DFT results

Heusler Ru2NbAl
functional: PBE
mean atomic volume: 14.8 Å3/atom
measured: volume = 14.43 Å³/atom (diffraction)

CsRbGeF6 [P312]
functional: HSE06
mean atomic volume: 22.7 Å3/atom

B1 Be1 Fe1 [P4/nmm]
functional: r²SCAN
mean atomic volume: 7.7 Å3/atom

β-titanium tribromide [P6_3/mcm]
functional: r2SCAN+rVV10
mean atomic volume: 28.2 Å3/atom
measured: TiBr3 (R-3): volume = 28.21 Å³/atom (diffraction)

K8 O5 Rb2 [I4/m]
functional: r²SCAN
mean atomic volume: 22.4 Å3/atom

KC9 [C2/m]
functional: r2SCAN+rVV10
mean atomic volume: 12.5 Å3/atom

Ca3 Mo1 O5 [P1]
functional: r2SCAN+U
mean atomic volume: 14.0 Å3/atom

Ag2 Ba1 O2 [I4_1/amd]
functional: PBEsol
mean atomic volume: 18.0 Å3/atom

Li4SiS4 (lithium orthothiosilicate) [C2/c]
functional: r²SCAN
mean atomic volume: 17.1 Å3/atom

LaAuGa [Pnma]
functional: r²SCAN
mean atomic volume: 23.3 Å3/atom

Rb2Fe3O2(BO3)2 [C2]
functional: r²SCAN
mean atomic volume: 14.0 Å3/atom

K4PbMnTe4 [I-4]
functional: PBE
mean atomic volume: 44.7 Å3/atom

Ba1 In2 Rh3 [P6/mmm]
functional: r²SCAN
mean atomic volume: 21.0 Å3/atom

Mo2OsB2 [P4/mbm]
functional: PBE
mean atomic volume: 11.2 Å3/atom

LiBC (lithium borocarbide) [P-6m2]
functional: PBE
mean atomic volume: 7.7 Å3/atom

F5 H4 Na1 [I4_1/a]
functional: PBE
mean atomic volume: 11.2 Å3/atom

Ba2 Hg1 [I4/mmm]
functional: r²SCAN
mean atomic volume: 45.7 Å3/atom
measured: volume = 44.66 Å³/atom (diffraction)

Li3NbO4 (lithium orthoniobate) [I-42m], nonmagnetic calculation
functional: r²SCAN
mean atomic volume: 11.3 Å3/atom
measured: Li3NbO4 (C2/m): volume = 9.39 Å³/atom (20 K, diffraction)

Al4 In1 Sb5 [I-4]
functional: r²SCAN
mean atomic volume: 30.5 Å3/atom

Mo1 O5 Se1 [Cm]
functional: r2SCAN+U
mean atomic volume: 16.8 Å3/atom

Ni2In-type strontium fluoride
functional: r²SCAN
mean atomic volume: 14.0 Å3/atom
measured: SrF2 (Fm-3m): volume = 16.26 Å³/atom (diffraction)

Mg2 S1 Se1 [I-42d]
functional: PBE
mean atomic volume: 24.9 Å3/atom

Cs3AgTe [P63/mmc]
functional: r2SCAN+rVV10
mean atomic volume: 62.3 Å3/atom

Li5CSe2 [I4/m]
functional: r²SCAN
mean atomic volume: 16.5 Å3/atom

Sr2VSb3O12 [P2], no spin
functional: r2SCAN+U
mean atomic volume: 14.1 Å3/atom

Hf1 O2 S2 Zr1 [R3m]
functional: r2SCAN+rVV10
mean atomic volume: 16.6 Å3/atom

B2 CoGa [Pm-3m]
functional: r²SCAN
mean atomic volume: 11.7 Å3/atom
measured: volume = 11.92 Å³/atom (diffraction)

CaCuI3 [P-3m1]
functional: r2SCAN+rVV10
mean atomic volume: 34.2 Å3/atom

V3Cr2IrSi2 [Pmm2], no spin
functional: r²SCAN
mean atomic volume: 12.3 Å3/atom

O6 Sn1 Sr2 Zr1 [P2_1/c]
functional: r²SCAN
mean atomic volume: 13.6 Å3/atom

Fe4 Na1 S4 [Cmmm]
functional: r2SCAN+rVV10
mean atomic volume: 19.5 Å3/atom

Ag2 Au1 Bi1 In5 [I-4m2]
functional: r²SCAN
mean atomic volume: 24.9 Å3/atom